Computed values

Ca2NBr (R-3m) was studied in rev-vdW-DF2, where its calculated band gap equals 2.37 eV.
Within GFN1-xTB (tight binding), ZrSi$_{5}$C$_{6}$ (P3m1, No. 156) is found to have an elastic constant C44 of -58.74 GPa.
Zr5CN4 (R-3m) was studied in GGA-PBEsol, where its calculated band gap equals 0.00 eV.
Ge2BiSb3Te8 (R3m) (-1% biaxial strain in the (0001) plane) was studied in DFT-LDA, where its density of states within about 0.4 eV of the Fermi level equals 0.399 states/eV per atom.
Within GGA-PBE, Ni2Ag3Cu2Ga (Pmmm) (at 9 GPa) is found to have a longest distance from Cu to its first shell of neighbours of 2.730 Å and a change in volume of -6.003 %.
MgTe (F-43m) was studied in GW (G₀W₀@LDA), where its calculated band gap equals 3.38 eV. When MgTe (F-43m) is measured, the band gap is 3.6 eV.
Hf$_{2}$RuNi (P4/mmm, No. 123) ((001) in-plane biaxial strain of +1%) was studied in PET-OMAD-S (machine-learned potential), where its volume equals 16.3 Å³/atom.
SnGe4Si (P3m1) (-0.75% biaxial strain in the (11-20) plane) was studied in MACE-MPA-0 (machine-learned potential), where its lowest optical phonon at the zone centre (negative if imaginary) equals 51.39 cm⁻¹.
Within GGA-PBE, WMoN (I4$_{1}$md, No. 109) (-1% strain applied along the [110] axis) is found to have a volume of 12.1 Å³/atom.
Within SevenNet-l3i5 (machine-learned potential), Rh (Fm$\bar{3}$m, No. 225) is found to have a volume of 14.2 Å³/atom. Experiment gives it a volume of 13.75 Å³/atom (diffraction).
ordered Ta$_{0.5}$Nb$_{0.5}$N (Cm, No. 8) was studied in r²SCAN, where its density of states within about 0.4 eV of the Fermi level equals 0.506 states/eV per atom.
AuAg$_{3}$Sn$_{4}$ (P2/m, No. 10) was studied in PW91, where its lowest optical phonon at the zone centre (negative if imaginary) equals 24.74 cm⁻¹.
Mg$_{2}$AsI (R3m, No. 160) ((0001) in-plane biaxial strain of +1.5%) was studied in PET-OMAD-S (machine-learned potential), where its energy relative to the unstrained cell equals 3.254 meV/atom and its mean in-plane stress, positive in tension equals 1.127 GPa.
YLuAl2O6 (P-3m1) (+1% biaxial strain in the (10-10) plane) was studied in MACE-MPA-0 (machine-learned potential), where its volume equals 11.8 Å³/atom.
Cu$_{2}$CoSnTe$_{4}$ (C2, No. 5) was studied in GGA-PBE, where its density of states within about 0.4 eV of the Fermi level equals 0.494 states/eV per atom and its largest spin moment on one atom equals 1.846 μB.
Sr$_{2}$BiTaO$_{6}$ (P4/mmm, No. 123) was studied in r²SCAN (remark: doubtful: it includes the strain energy of another functional's geometry), where its energy of formation equals -2.53 eV/atom.
Within GGA-PBE, Ti$_{2}$AlC (P6$_{3}$/mmc, No. 194) (in the unit cell of V$_{2}$AlC) is found to have a density of states within about 0.2 eV of the Fermi level of 0.369 states/eV per atom.
Within GGA-PBE, Co$_{2}$Pd$_{5}$Cu$_{21}$ (P4/mmm, No. 123) is found to have an energy of formation of -0.03 eV/atom.
ordered In$_{0.25}$Ga$_{0.25}$Al$_{0.5}$P (Pm, No. 6) (-1.5% strain applied along the [010] axis) was studied in r²SCAN (remark: doubtful), where its mean electron mass equals 0.36 m_e.
rutile HfO$_{2}$ (P4$_{2}$/mnm, No. 136) ((001) in-plane biaxial strain of +3.6%) was studied in GGA-PBE (remark: without LO-TO splitting), where its top optical phonon equals 714 cm-1. Experiment gives unstrained HfO2 (monoclinic, P21/c) a highest zone-centre phonon of 774 cm⁻¹ (highest Raman-active mode, Raman spectroscopy).
ordered In$_{0.25}$Ga$_{0.75}$Se$_{0.75}$S$_{0.25}$ (P3m1, No. 156) (uniaxial ε_[1$\bar{1}$00] = +4.5%, ε$_{⊥}$ = 0) was studied in PBE0+D3(BJ)-ATM, where its calculated smallest direct gap equals 1.644 eV.
Within GGA-PBE, ordered Ga$_{0.5}$Al$_{0.5}$As$_{0.5}$Sb$_{0.5}$ (R3m, No. 160) is found to have an energy of formation of -0.28 eV/atom.
Within EAM (force field), B2 NiAl (Pm-3m) (-2.4% uniaxial strain along [001]) is found to have a volume of 11.3 Å³/atom. When unstrained NiAl (Pm-3m) is measured, the volume is 11.96 Å³/atom (diffraction).
GeHfCSn (P3m1) was studied in WC, where its density of states within about 0.2 eV of the Fermi level equals 0.558 states/eV per atom.